DFT results

RbLiZnTe2 in #119 was studied in PBEsol, where its calculated band-gap energy equals 1.55 eV. C6H10Cl4N4Pd in #2 (with the lattice vectors of C6H10Cl4N4Ni) was studied in r²SCAN+rVV10, where its calculated band-gap energy equals 2.14 eV. Within r²SCAN+D3(BJ)-ATM, A15 V3Ge in Pm-3n is found to have a calculated band-gap energy of 0.00 eV. Experiment gives V3Ge (Pm-3n) a band gap of 0 eV (a metal, no gap). Within r²SCAN-L, tetragonal yttrium orthoniobate is found to have a calculated band-gap energy of 3.92 eV. Experimentally, YNbO4 (C2/c) has a band gap of 4.4 eV (transmittance). C8H9NOSe in #2 (1.5 GPa) was studied in B1WC, where its calculated band-gap energy equals 4.03 eV. C18H4I4N4S4 in #2 was studied in MS1, where its calculated band-gap energy equals 1.69 eV. KTlCl4 in #88 (biaxially strained by +4.5% in the (100) plane, cell otherwise fixed) was studied in GW (G₀W₀@PBE), where its calculated band-gap energy equals 5.08 eV. Ge5SSe2Te2 in R-3m was studied in r²SCAN+rVV10 (remark: doubtful: the gap is so narrow that the bands may be crossed or inverted), where its calculated band-gap energy equals 0.09 eV. ScZn2Ga in #63 was studied in r2SCAN, where its calculated band-gap energy equals 0.00 eV. Within HSE06, MgLa3Ru in #221 (biaxially strained by +1% in the (001) plane, cell otherwise fixed) is found to have a calculated band-gap energy of 0.00 eV. Within PBEsol+DMFT, NiS2 in P-3m1 is found to have a calculated band-gap energy of 0.00 eV. As measured, NiS2 (vaesite, Pa-3) has a band gap of 0.3 eV (300 K, approximate value). AlB5N6 in #156 (biaxially strained by -3.6% in the (10-10) plane, cell otherwise fixed) was studied in GW (G₀W₀@PBE), where its calculated band-gap energy equals 4.85 eV.